crystal & symmetry & method & heat of formation [eV/atom] & measured \\
\hline
Al$_{5}$Ta$_{3}$ & #65 & r2SCAN meta-GGA & -0.3 & - \\
CuRuLa$_{2}$ & #11 & r2SCAN meta-GGA & -0.2 & - \\
Cu$_{5}$Gd & #216 & r2SCAN meta-GGA & -0.1 & - \\
Fr3SiTe3 & C2/m & r2SCAN+rVV10 & -1.0 & - \\
C$_{24}$H$_{10}$Cr$_{2}$F$_{4}$O$_{10}$P$_{2}$ & #2 & r2SCAN+rVV10 & -0.5 & - \\
Pb$_{2}$SrBaO$_{6}$ & #26 & r2SCAN meta-GGA & -1.9 & - \\
Rb$_{6}$PF$_{12}$ & #148 & r2SCAN meta-GGA & -2.7 & - \\
MoCaON$_{2}$ & #1 & r2SCAN meta-GGA & -1.5 & - \\
PuPbAg$_{2}$Br$_{8}$ & #2 & r2SCAN+rVV10 & -1.0 & - \\
Ni$_{6}$FeCr & #123 & r2SCAN meta-GGA & 0.0 & - \\
perovskite strontium tantalum oxynitride & #140 & r2SCAN meta-GGA & -2.6 & - \\
AgTi$_{2}$ & #63 & r2SCAN meta-GGA & 0.0 & AgTi2 (I4/mmm): formation enthalpy -6.901 kJ/mol (powder, direct synthesis calorimetry) \\